VTi2ZrC4 in Pmmm, (001) biaxial strain, ε = -3.6% by GFN1-xTB (tight binding) → mean atomic volume 9.6 Å³/atom
WPO5 in Pnma, (001) biaxial strain, ε = +0.5% by PET-OMAD-S (machine-learned potential) → mean atomic volume 14.3 Å³/atom [experimental value: unstrained WPO5 (Pna21): volume = 13.67 Å³/atom (diffraction)]
Pb2ZnSTe2 in P3m1 by MACE-MPA-0 (machine-learned potential) → mean atomic volume 35.8 Å³/atom
MnGeO3 in R3c, (0001) biaxial strain, ε = -2.4% by PBE → mean atomic volume 10.1 Å³/atom [experimental value: unstrained MnGeO3 (Pbca): volume = 12.20 Å³/atom (diffraction)]